Simulation summary

crystal & symmetry & system & method & result & experiment \\
\hline
ScCuSi & P-62m & - & DFT (PBE) & DOS near EF (about ±0.2 eV) 0.195 states/eV per atom & - \\
tetragonal AlIn₂Sb₃ & I4̄m2 & -0.5% isotropic strain within the (001) plane & HSE06@PBE & calculated Eg^dir 0.783 eV & - \\
trigonal Al₇Cu₃Ni₄ & P3m1 & - & MACE-MPA-0 (machine-learned potential) & G_Hill 26.89 GPa; polycrystalline Young's modulus (Hill) 74.66 GPa; stiffness matrix element C11 177.4 GPa; stiffness matrix element C12 102.8 GPa; stiffness matrix element C13 70.08 GPa; stiffness matrix element C33 168.4 GPa & - \\
Mn3Fe2O6 & P1 & - & PBE+U & volume 11.7 Å³ per atom & - \\
tetragonal TaCrN₂ & P4/mmm & - & SevenNet-0 (machine-learned potential) & volume 9.9 Å³ per atom & - \\
rhombohedral Ni₃La & R3̄m & -1% isotropic strain within the (0001) plane & CHGNet 0.3.0 (machine-learned potential) & volume 15.2 Å³ per atom & unstrained Ni3La (R-3m): volume = 15.56 Å³/atom (diffraction) \\
NbV3O8 & Cm & - & PBE+U & magnetic moment 0.33 μB per atom & - \\
rhombohedral ZnCdSe₂ & R3m & +3% isotropic strain within the (0001) plane & SevenNet-l3i5 (machine-learned potential) & lowest zone-center optical phonon frequency (negative if imaginary) 44.73 cm-1 & - \\